Simulation summary

In5BP6 (space group C2/m, no. 12) by DFT (PBEsol) → computed Eg 0.00 eV
C2H6N10O2 (space group P-1, no. 2), (001) in-plane biaxial strain of -1% by HSE06+D3 → average volume per atom 8.9 Å^3/atom; vs experiment: unstrained C2H6N10O2 (P-1): volume = 8.77 Å³/atom (298 K, diffraction)
ordered Ge0.5Sn0.25Si0.25O2 (space group Pmmm, no. 47) by MACE-MPA-0 (machine-learned potential) → average volume per atom 10.0 Å^3/atom
PbVS3 (space group Cmc21), on the lattice of BaVS3 by DFT (PBEsol) → total magnetic moment per atom 0.14 μ_B/atom